Computed values

Compound  Space group  Case  experiment  Method  Remark  Volume [A^3/atom]
titanium  No. 191  -  Ti (P63/mmc): volume = 17.66 Å³/atom (diffraction)  DFT-PBEsol  -  16.5
Al2PAs  P3m1  -  -  PBE+D3(BJ)  -  21.5
scandium niobate  No. 115  at 2 GPa  -  SevenNet-0 (machine-learned potential)  -  10.6
Pb2NbTiO6  No. 123  -  -  MACE-MPA-0 (machine-learned potential)  -  13.3
In2PBr  R3m  -  -  PBE+D3(BJ)  -  32.2
YGaN2  No. 115  -  -  DFT (LDA)  -  14.2
Ga7Te10  No. 155  +1.2% uniaxial strain along [1-100]  unstrained Ga7Te10 (R32): volume = 31.10 Å³/atom (diffraction)  MACE-MPA-0 (machine-learned potential)  -  33.8
Sr3Ru2O7  I4/mmm  -  volume = 12.96 Å³/atom (diffraction)  DFT-PBEsol  -  12.9
In2B4As3P3  Amm2  -  -  PBE+D3(BJ)  -  18.0
Na3OI  Pm-3m  +1.2% biaxial strain in the (001) plane  -  DFT-PBE  -  21.6
MgCdHgTe3  P3m1  -  -  PET-MAD-S 1.6 (machine-learned potential)  -  34.8
SnWO5  No. 26  -2% uniaxial strain along [001]  -  DFT-r2SCAN  -  15.5
Nb2AgCu3  No. 156  -  -  SevenNet-0 (machine-learned potential)  -  15.5
WMn  R-3m  -  -  PET-OMat-S (machine-learned potential)  not the ground state  14.0
Ga2SbAs  No. 115  -  -  DFT (LDA)  -  24.9
zirconium titanate  No. 115  -  -  DFT-PBE  -  10.8